Compound & Symmetry & Case & Method & Remark & Result & experimental value \\
\hline
Mg3P2 & P-3m1 & (11-20) surface, 8.3 Å film & PBE & doubtful: it includes the strain energy of another functional's geometry & surface energy σ 0.84 J/m^2 & - \\
CaCrO$_{4}$ (calcium chromium oxide) & #141 & - & PBE & - & mean atomic volume 14.2 Å^3/atom & volume 13.89 Å³/atom (diffraction) \\
Y2Hf2O7 & C2/m & (010) surface, 4.7 Å film & HSE03 & - & theoretical direct band gap 4.274 eV & - \\
Pb3ZrTi2O9 & Pm & neutral Pb vacancy (6-fold site), 30-atom cell, from the pure elements & PET-OMAD-S (machine-learned potential) & - & ΔE$_{f}$ 3.87 eV & - \\
CrTiN$_{2}$ (chromium titanium nitride) & #123 & $\mathrm{Mn_{Cr}}$, on 1 of 8 sublattice sites & PBEsol & - & DOS within ~0.4 eV of E$_{F}$ 0.469 states/eV per atom; electron spin polarization in an energy window around E$_{F}$ 10.82 %; total magnetization of the cell 19.49 μB; maximum local spin moment 2.766 μB & - \\
ordered Hf$_{0.5}$Ti$_{0.5}$O$_{2}$(100) surface & #31 & 7.8 Å thick film & PBE & - & E$_{vac}$ − E$_{CBM}$ 3.59 eV & - \\
Mn3O4 & I41/amd & Cd substituting for Mn (site 1 of 2), 1 in 12 & PBE & - & total magnetization of the cell 17 μB; maximum local spin moment 4.490 μB & - \\
Hf3ZrO8 & P-42m & neutral Hf vacancy (site 2 of 2), 24-atom cell, from the pure elements & PBEsol & - & ΔE$_{f}$ 16.72 eV & - \\
half-Heusler PtSnZr(110) surface & - & 13.6 Å thick film & r2SCAN & - & mean NN distance 2.706 Å; vertical distance between the film's topmost and bottommost nuclei 11.69 Å; minimum distance between any two atoms 2.595 Å & - \\
CoGeNiSi & #31 & $\mathrm{Si_{Ni}}^{0}$, 32 atoms/cell & PBEsol & - & DOS within ~0.4 eV of E$_{F}$ 0.362 states/eV per atom & - \\
3R-S$_{2}$W & - & - & PBE+D3(BJ) & - & mean atomic volume 17.4 Å^3/atom & volume 17.74 Å³/atom (diffraction) \\
ordered K$_{0.5}$Li$_{0.5}$TaO$_{3}$ & #146 & $\mathrm{Ba_{K}}$, on 1 of 4 sublattice sites & PBEsol & doubtful & relative change in volume per atom 2.485 % & - \\
L12 Fe$_{3}$Ge(111) surface & - & 6.2 Å thick film & PBEsol & - & work function φ 4.85 eV & - \\
ordered Mg$_{0.5}$Zn$_{0.5}$S$_{0.5}$Se$_{0.5}$ & #156 & - & HSE06 & - & theoretical largest spacing between adjacent energy levels near the Fermi level 2.958 eV; theoretical energy separation between the highest filled and lowest empty states 2.958 eV & - \\
FeAl$_{2}$F$_{9}$ (iron aluminum fluoride) & #164 & - & HSE03 & - & maximum local spin moment 4.398 μB & - \\
CrVO4-type FeO$_{4}$V & - & $\mathrm{Mo_{V}}$, on 1 of 6 sublattice sites & vdW-DF-cx & not the ground state & total magnetization of the cell 29 μB; maximum local spin moment 3.901 μB & - \\